DFT results

1. TiSiO4 (I-4): MACE-MPA-0 (machine-learned potential) volume 19 Å³ per atom
2. In3Ga2BN6 (P3m1), at 2.5 GPa: GFN1-xTB (tight binding) volume 13 Å³ per atom
3. ordered W0.5Mo0.5 (Cmmm): PET-MAD-S 1.6 (machine-learned potential) volume 16 Å³ per atom
4. MnNiAgAl (P4mm): GGA-PBE volume 14 Å³ per atom
5. VMoS3Se (P3m1): DFT-LDA volume 17 Å³ per atom
6. SnMoSe4 (P2/m): DFT-LDA volume 22 Å³ per atom
7. ordered TiSi0.5Ge0.5 (P21/m), -0.5% biaxial strain in the (001) plane: PET-OMat-S (machine-learned potential) volume 15 Å³ per atom
8. β′-MoO3 (P21/c), +1% biaxial strain in the (001) plane: MACE-MPA-0 (machine-learned potential) volume 15 Å³ per atom [observed: unstrained MoO3 (P21/c): volume = 13.34 Å³/atom (diffraction)]
9. WO2 (Pa-3): PET-OMat-S (machine-learned potential) volume 11 Å³ per atom [observed: WO2 (P21/c): volume = 11.09 Å³/atom (diffraction)]
10. ZrHf2Si2Ge (Cmmm), at 15 GPa: GGA-PBE volume 16 Å³ per atom
11. ReAl6 (Cmcm): GGA-PBEsol volume 16 Å³ per atom
12. GaAl2P3 (Cmc21), Cmc21 order with 44% unlike pairs: GGA-PBE volume 21 Å³ per atom